Calculated properties

According to HSE06+BSE, GaSBr (C2/m) (on the lattice of AlSBr) has an E_B of the lowest-lying direct exciton of 0.755 eV, an energy of the first bright exciton of 2.842 eV and a 589 nm refractive index with excitonic contributions included of 2.178.
At the HSE06+BSE level, Mg4TeO7 (R3) shows an E_B of the lowest-lying direct exciton of 1.480 eV and an energy of the first bright exciton of 2.187 eV.
According to HSE06+BSE, tetragonal ZrO2 (+1% uniaxial strain along [001]) has an E_B of the lowest-lying direct exciton of 0.375 eV, an energy of the first bright exciton of 5.459 eV and a 589 nm refractive index with excitonic contributions included of 2.335. In the lab, ZrO2 (tetragonal, P42/nmc) shows a refractive index of 2.05 (film, visible region, approximate).
According to HSE06+BSE, SiO2 (Ibam) (-3.6% biaxial strain in the (010) plane) has an E_B of the lowest-lying direct exciton of 1.049 eV and a 589 nm refractive index with excitonic contributions included of 1.616. In experiments on unstrained SiO2 (amorphous), the refractive index is 1.458 (fibre core). In experiments on unstrained SiO2 (α-quartz, P3121), the exciton binding energy is 0.6 eV (single crystal, approximate, absorption edge minus first exciton peak).
At the G0W0+BSE level, IF5 (Cmc21) shows an E_B of the lowest-lying direct exciton of 2.731 eV, an energy of the first bright exciton of 5.916 eV and a 589 nm refractive index with excitonic contributions included of 1.529.
According to HSE06+BSE, RbGaH4 (F-43m) (+1% biaxial strain in the (111) plane, other dimensions held) has an E_B of the lowest-lying direct exciton of 1.303 eV, an energy of the first bright exciton of 5.063 eV and a 589 nm refractive index with excitonic contributions included of 1.833.
According to HSE06+BSE, BaBeSiO4 (Cm) has an E_B of the lowest-lying direct exciton of 0.706 eV and a 589 nm refractive index with excitonic contributions included of 1.785.
At the G0W0+BSE level, Li2BF5 (I41/amd) shows an E_B of the lowest-lying direct exciton of 2.108 eV, an energy of the first bright exciton of 10.56 eV and a 589 nm refractive index with excitonic contributions included of 1.350.
According to HSE06+BSE, LaScAg2F8 (I4/mmm) (remark: doubtful) has an E_B of the lowest-lying direct exciton of 1.702 eV and a 589 nm refractive index with excitonic contributions included of 1.638.
At the HSE06+BSE level, CaBi2SnO6 (R3) shows an E_B of the lowest-lying direct exciton of 0.413 eV, an energy of the first bright exciton of 3.897 eV and a 589 nm refractive index with excitonic contributions included of 2.568.
At the G0W0+BSE level, Sc2AlF9 (P-3m1) shows an E_B of the lowest-lying direct exciton of 2.792 eV and an energy of the first bright exciton of 9.455 eV.
At the HSE06+BSE level, Sc6WO12 (R-3) shows an E_B of the lowest-lying direct exciton of 1.055 eV, an energy of the first bright exciton of 4.200 eV and a 589 nm refractive index with excitonic contributions included of 2.313.
At the HSE06+BSE level, Hf2TiSiO8 (I-4m2) shows an E_B of the lowest-lying direct exciton of 0.589 eV, an energy of the first bright exciton of 4.938 eV and a 589 nm refractive index with excitonic contributions included of 2.095.
According to HSE06+BSE, Li2ScBS4 (I-4) (on the lattice of Li2AlBS4) has an E_B of the lowest-lying direct exciton of 0.574 eV, an energy of the first bright exciton of 3.198 eV and a 589 nm refractive index with excitonic contributions included of 2.508.
According to HSE06+BSE, Na3SeO4H (P-43m) has an E_B of the lowest-lying direct exciton of 0.971 eV, an energy of the first bright exciton of 3.236 eV and a 589 nm refractive index with excitonic contributions included of 1.903.
At the HSE06+BSE level, SrHgF4 (P4/mmm) (on the lattice of CaHgF4) shows an E_B of the lowest-lying direct exciton of 1.366 eV, a reflectance R at λ = 589 nm of 6.709 % and a n(589 nm) of 1.699.
According to HSE06+BSE, orthorhombic perovskite BaTiO3 has an E_B of the lowest-lying direct exciton of 0.427 eV, an energy of the first bright exciton of 3.763 eV and a 589 nm refractive index with excitonic contributions included of 2.417. As measured, it has a refractive index of 2.395 (orthorhombic, at 589 nm, least principal value).
According to HSE06+BSE, BaGeAs2O8 (C2/m) (+1% biaxial strain in the (001) plane) has an E_B of the lowest-lying direct exciton of 0.765 eV, an energy of the first bright exciton of 4.402 eV and a 589 nm refractive index with excitonic contributions included of 1.847.
According to HSE06+BSE, LuScAs2O8 (I-4) (remark: doubtful) has an E_B of the lowest-lying direct exciton of 0.719 eV, an energy of the first bright exciton of 5.351 eV and a 589 nm refractive index with excitonic contributions included of 2.058.
According to HSE06+BSE, FrRb2TaO4 (I-42m) has an E_B of the lowest-lying direct exciton of 0.739 eV and a 589 nm refractive index with excitonic contributions included of 1.784.
At the HSE06+BSE level, Li2O (Pnma) (+1.6% uniaxial strain along [100]) shows an E_B of the lowest-lying direct exciton of 0.944 eV, an energy of the first bright exciton of 6.584 eV and a 589 nm refractive index with excitonic contributions included of 1.798. In experiments on unstrained Li2O (Fm-3m), the refractive index is 1.644 (at 589 nm, handbook value).
At the HSE06+BSE level, BiNO2F6 (Cmmm) (at 1.5 GPa) shows an E_B of the lowest-lying direct exciton of 3.062 eV and an energy of the first bright exciton of 2.895 eV.
At the G0W0+BSE level, CaF2 (Fm-3m) (-2.25% uniaxial strain along [111]) shows an E_B of the lowest-lying direct exciton of 1.313 eV, an energy of the first bright exciton of 9.796 eV and a 589 nm refractive index with excitonic contributions included of 1.523. In experiments on unstrained CaF2 (Fm-3m), the exciton binding energy is 1 eV (single crystal, from exciton peak to conduction band bottom, spectra accuracy about 0.6 eV, X-ray emission/quantum yield spectra) and the refractive index is 1.43 (mean index).
At the HSE06+BSE level, BeS (P-3m1) shows an E_B of the lowest-lying direct exciton of 0.692 eV, an energy of the first bright exciton of 5.265 eV and a 589 nm refractive index with excitonic contributions included of 2.321.
According to HSE06+BSE, Al2WO6 (P-31m) has an E_B of the lowest-lying direct exciton of 1.004 eV, an energy of the first bright exciton of 3.472 eV and a 589 nm refractive index with excitonic contributions included of 2.327.
According to HSE06+BSE, SnSiO4 (C2221) has an E_B of the lowest-lying direct exciton of 1.285 eV, an energy of the first bright exciton of 3.937 eV and a 589 nm refractive index with excitonic contributions included of 1.718.
At the HSE06+BSE level, ScAl2B2N5 (Imm2) (on the lattice of GaAl2B2N5) shows an E_B of the lowest-lying direct exciton of 0.358 eV and a 589 nm refractive index with excitonic contributions included of 2.363.
According to HSE06+BSE, Mg2ScNbO6 (R3) has an E_B of the lowest-lying direct exciton of 1.070 eV, an energy of the first bright exciton of 4.445 eV and a 589 nm refractive index with excitonic contributions included of 2.184.
According to HSE06+BSE, RbO2Cl (Cmcm) (+5.4% shear strain between [001] and [100]) has an E_B of the lowest-lying direct exciton of 3.398 eV and an energy of the first bright exciton of 3.872 eV.
According to HSE06+BSE, SrTiO3 (R-3) has an E_B of the lowest-lying direct exciton of 1.045 eV, an energy of the first bright exciton of 4.422 eV and a 589 nm refractive index with excitonic contributions included of 2.183. Experiment gives SrTiO3 (Pm-3m) a refractive index of 2.409 (single crystal, at 589 nm).
At the HSE06+BSE level, HfZrO4 (Pc) (-0.5% biaxial strain in the (001) plane) shows an E_B of the lowest-lying direct exciton of 0.564 eV, an energy of the first bright exciton of 5.324 eV and a 589 nm refractive index with excitonic contributions included of 2.300.
At the HSE06+BSE level, Cs3SeO4H (P-43m) (on the lattice of Cs3SO4H) shows an E_B of the lowest-lying direct exciton of 0.674 eV and a 589 nm refractive index with excitonic contributions included of 1.763.